Computed values

According to PET-OMat-S (machine-learned potential), Y4As3N (Pm-3m) has an enthalpy of formation of -1.3 eV atom⁻¹.
At the GGA-PBEsol level, monoclinic AuCu$_{3}$O$_{2}$ (P2, No. 3) shows an enthalpy of formation of -0.3 eV atom⁻¹.
At the WC level, trigonal Ga$_{2}$Ge$_{2}$Sr (P$\bar{3}$m1, No. 164) shows an enthalpy of formation of -0.4 eV atom⁻¹.
According to vdW-DF3-opt2, LaAgAlIn (F-43m) has an enthalpy of formation of -0.3 eV atom⁻¹.
According to r²SCAN, hexagonal AlC$_{2}$Nb$_{4}$Sn (P$\bar{6}$m2, No. 187) has an enthalpy of formation of -0.6 eV atom⁻¹.
At the r2SCAN+SOC level, Hf2NPb (P63/mmc) shows an enthalpy of formation of -1.0 eV atom⁻¹.
According to r²SCAN, ZrNi2Zn3 (P6/mmm) has an enthalpy of formation of -0.4 eV atom⁻¹.
At the HSE06 level, LaY4 (I4/m) (remark: doubtful: it includes the strain energy of another functional's geometry) shows an enthalpy of formation of 0.1 eV atom⁻¹.
According to GGA-PBEsol, monoclinic AuSn (P2$_{1}$/m, No. 11) has an enthalpy of formation of -0.2 eV atom⁻¹. Experiment gives AuSn (P63/mmc) a formation enthalpy of -30.5 kJ/mol (at 273 K, by metal solution calorimetry).
According to OFR2, hexagonal N$_{3}$Ta$_{2}$V (P$\bar{6}$2c, No. 190) has an enthalpy of formation of -1.3 eV atom⁻¹.
According to r2SCAN+rVV10, trigonal Hf$_{2}$N$_{2}$Se (P$\bar{3}$m1, No. 164) (remark: doubtful: it includes the strain energy of another functional's geometry) has an enthalpy of formation of -2.0 eV atom⁻¹.
According to GGA-PBEsol, cubic HfInIr$_{2}$ (Fm$\bar{3}$m, No. 225) has an enthalpy of formation of -0.6 eV atom⁻¹.
According to GGA-PBEsol, orthorhombic F$_{5}$InZr (Imm2, No. 44) has an enthalpy of formation of -3.1 eV atom⁻¹.
At the r2SCAN+SOC level, triclinic As$_{3}$BiSiSnZn$_{2}$ (P1, No. 1) shows an enthalpy of formation of -0.1 eV atom⁻¹.
At the PET-OMat-S (machine-learned potential) level, tetragonal Ba$_{2}$HfS$_{2}$Se$_{2}$ (I4/mmm, No. 139) shows an enthalpy of formation of -1.9 eV atom⁻¹.
At the GGA-PBEsol level, tetragonal Cs$_{2}$Se$_{4}$TlV (I$\bar{4}$2m, No. 121) shows an enthalpy of formation of -0.9 eV atom⁻¹.
According to GGA-PBEsol, In3GaSb4 (I-42m) has an enthalpy of formation of -0.1 eV atom⁻¹.
At the HSE06 level, Hf5FeS6 (P-31m) (remark: not the ground state) shows an enthalpy of formation of -1.3 eV atom⁻¹.
According to LDA, tetragonal AlMgZr$_{6}$ (P4/mmm, No. 123) has an enthalpy of formation of -0.2 eV atom⁻¹.
At the PET-OMat-S (machine-learned potential) level, Ta4WMo (P4/mmm) shows an enthalpy of formation of -0.1 eV atom⁻¹.
At the LDA level, K2TaNb5O16 (P1) (remark: doubtful: it includes the strain energy of another functional's geometry) shows an enthalpy of formation of -3.0 eV atom⁻¹.
According to GGA-PBEsol, hexagonal HfN$_{2}$Nb (P$\bar{6}$m2, No. 187) (1 + 1 superlattice) has an enthalpy of formation of -1.5 eV atom⁻¹.
According to rVV10, trigonal MoS$_{5}$SeTi$_{2}$ (P3m1, No. 156) has an enthalpy of formation of -1.1 eV atom⁻¹.
At the r²SCAN level, orthorhombic PtRhVW (Pmmm, No. 47) shows an enthalpy of formation of -0.4 eV atom⁻¹.